Calculated properties

DFT-r2SCAN gives trigonal InGa₅SbAs₅ in P3m1 (biaxially strained by +2% in the (0001) plane, cell otherwise fixed) an average nearest-neighbor distance of 2.491 Å, a shortest In–neighbor distance in the first coordination shell of 2.610 Å and a largest In–ligand distance in the first coordination shell of 2.842 Å.
DFT-PBEsol gives hexagonal Ru₃Co in P-6m2 (+1% (0001) biaxial strain) (remark: doubtful) a (0001) out-of-plane strain of -0.590 %.
B3LYP gives tetragonal Al₂PAs in P-4m2 a calculated electronic band gap of 2.76 eV.
DFT-HSE06 gives α-quartz silicon(IV) oxide in P3₂21 a calculated electronic band gap of 7.69 eV. In experiments on it, the band gap is 9.0 eV (quartz, approximate).
DFT-PBE gives cubic Ba₂NaRuO₆ in Fm-3m a second-order elastic constant C12 of 48.96 GPa, a second-order elastic constant C44 of 36.67 GPa, a νH of 0.284, a polycrystalline longitudinal elastic wave velocity vl of 4.895 km/s, a vt (polycrystal) of 2.688 km/s and a Debye temperature from elastic constants of 366.4 K.
DFT-PBEsol predicts that tetragonal BaCrO₂ in P4/mmm (biaxially strained by -3% in the (001) plane, cell otherwise fixed) has a highest spin magnetic moment among all atomic sites of 2.726 μB.
DFT-PBEsol predicts that orthorhombic LiCu₂F₅ in Cmcm ([001] axis strained uniaxially by +2.4%) has a volume per atom of 12.1 A^3/atom.
DFT (LDA) predicts that cubic thallium calcium bromide in Pm-3m has an effective mass of electrons of 0.46 m0.
DFT-PBEsol gives hexagonal TiWGe in P-62m (biaxially strained by +1% in the (11-20) plane, cell otherwise fixed) an average DOS within approximately ±0.2 eV of the Fermi level of 0.889 states/eV per atom, a strain energy per atom of 3.390 meV per atom and an average in-plane stress (σxx + σyy)/2 (tensile > 0) of 4.015 GPa.
DFT-HSE06 gives orthorhombic Mo₂S₃Se in Pmn2₁ a calculated min. direct gap of 1.702 eV.
DFT-PBE gives LuOCl in P4/nmm (remark: doubtful) a volume per atom of 19.3 A^3/atom.
optB88-vdW predicts that monoclinic magnesium titanium trioxide in C2/c has a volume per atom of 12.7 A^3/atom. Experimentally, MgTiO3 (R-3) has a volume of 10.25 Å³/atom (diffraction).